Formula, Symmetry, System, Method, Remark, Computed bandgap energy [eV], experiment
Al2FeV3C2, "P3m1, no. 156", -, DFT (r2SCAN), -, 0.0, -
AgNb2Te4, "P3m1, no. 156", -, DFT-LDA, -, 0.0, -
ZnCu2Mn, "P4/mmm, no. 123", -1% biaxial strain in the (001) plane, hybrid DFT (HSE06), -, 0.0, -
Bi2Sr4O, "I4/mmm, no. 139", -, r²SCAN+rVV10, -, 1.2, -
YPd2Sb, Fm-3m, -, sX-LDA, -, 0.0, -
Au6PdMg, "I4/mmm, no. 139", -, BLYP, -, 0.0, -
Hf3Te2, "I4/mmm, no. 139", +0.75% uniaxial strain along [100], HSE06+D3(BJ), -, 0.0, -
C26H17F2NO4, "P-1, no. 2", -, HSE06+D3(BJ), -, 3.8, -
CdPbSeTe, "P-4m2, no. 115", -, DFT-LDA, -, 0.4, -
Ni5Fe3, "P4/mmm, no. 123", at 9 GPa, PBEsol+SOC, -, 0.0, -
4H-zinc(II) sulfide, -, +3.6% shear strain between [0001] and [1-100], optB88-vdW, -, 2.1, "unstrained ZnS (4H, P63mc): band gap = 3.85 eV"
CoIr2Nb, "Ama2, no. 40", -, DFT-LDA, -, 0.0, -
BeCN2, "I-42d, no. 122", -, PBE0, -, 6.6, -
vanadium monotelluride (VTe), "Cmcm, no. 63", -1% biaxial strain in the (001) plane, hybrid DFT (HSE06), -, 0.5, -
Ga2InTeSe2, "P3m1, no. 156", -, evGW@r²SCAN, -, 1.2, -
AlZnCuSe3, "Cm, no. 8", -, hybrid DFT (HSE06), -, 1.1, -
Cu2HPSe4, "P1, no. 1", -, LC-ωPBE, -, 6.0, -
hexagonal tungstic oxide, "P6/mmm, no. 191", +2.25% shear strain between [1-100] and [0001], evGW0@PBEsol, -, 1.5, "WO3 (hexagonal, P6/mmm): band gap = 2.74 eV (nanostructure, UV-vis diffuse reflectance)"
CeLi2Au3, P4/mmm, -, MS-B86bl, -, 0.0, -
Ba4SiBr4, "C2/m, no. 12", -, hybrid DFT (HSE06), -, 0.8, -
BiSn2Ag6Pd3, "P3m1, no. 156", -, hybrid DFT (HSE06), -, 0.0, -
ZrNbCAs, P-3m1, P-3m1 order with 15% unlike pairs, DFT (r2SCAN), -, 0.0, -
Ru4MnSi3, "I4/mmm, no. 139", on the lattice of MnRu4Ge3, hybrid DFT (HSE06), -, 0.0, -
MgCdSe2, "Cmc2_1, no. 36", -, hybrid DFT (HSE06), -, 1.5, -
Sn4Pt, "Ccce, no. 68", +0.75% shear strain between [010] and [001], TM, -, 0.0, "unstrained Sn4Pt (orthorhombic Sn4Pt type, Ccce): band gap = 0 eV (metallic, no gap)"
Pd2TiO6, "P-31m, no. 162", on the lattice of ZrPd2O6, r²SCAN0, -, 3.0, -
H4PbNCl3, R3, -, DD-r²SCANH, -, 4.6, -
Zn5RuSc, "P4/mmm, no. 123", +2.4% biaxial strain in the (001) plane, r²SCAN+D3(BJ)-ATM, -, 0.0, -
Bi4InSe7, "P-3m1, no. 164", +2% biaxial strain in the (0001) plane, HSE06+D3(BJ), -, 0.0, -
Sn4Mn4YCe2, "Immm, no. 71", -, DFT (PBEsol), -, 0.0, -
C8H2Cl4O4, "C2/m, no. 12", on the lattice of C8H2Br4O4, HSEsol, -, 4.6, -
CH7N7O4, "Pc, no. 7", -2% biaxial strain in the (001) plane, HSE06+D3(BJ), doubtful: the cell isn't fully relaxed, 3.9, -